Computed values

crystal & space group & system & expt. & theory & volume [Å³/atom] \\
\hline
Li₂MgO₄Zr & I4̄m2 & uniaxial [001] strain of -0.8% & - & rigid-ion Morse (force field) & 9.8 \\
zinc-blende InSb & F-43m & -1.6% uniaxial strain along [111] & unstrained InSb (F-43m): volume = 33.98 Å³/atom (diffraction) & DFT-PBEsol & 34.4 \\
N₂SnZn & P3m1 & - & - & DFT (LDA) & 13.3 \\
ordered Li₂Si₀.₅Ge₀.₅O₃ & Cm & uniaxial [001] strain of -2.4% & - & DFT-PBEsol & 10.1 \\
cinnabar-type HgSe & - & - & HgSe (F-43m): volume = 28.15 Å³/atom (diffraction) & r2SCAN+D3(BJ) & 26.4 \\
ZrNb3C4 & R-3m & +2% biaxial strain in the (0001) plane & - & DFT-PBEsol & 11.7 \\
rock-salt KCl & Fm-3m & - & volume = 31.15 Å³/atom (diffraction) & r2SCAN+D4 & 30.8 \\
MoRu₉ & P6̄m2 & (0001)-plane biaxial strain: -1.5% & - & PET-OMat-S (machine-learned potential) & 13.7 \\
elpasolite Cl₆Cs₂LiY & - & uniaxial [001] strain of -2.4% & unstrained Cl6Cs2LiY (Fm-3m): volume = 28.82 Å³/atom (diffraction) & DFT-PBE & 29.8 \\
FeCrSi2 & P21 & +3% uniaxial strain along [100] & - & DFT-PBEsol & 11.4 \\
TaTi & Cmmm & uniaxial [100] strain of -2.4% & - & PET-OMAD-S (machine-learned potential) & 17.0 \\
In₂S₂Se & Cc & - & - & DFT-PBEsol & 23.0 \\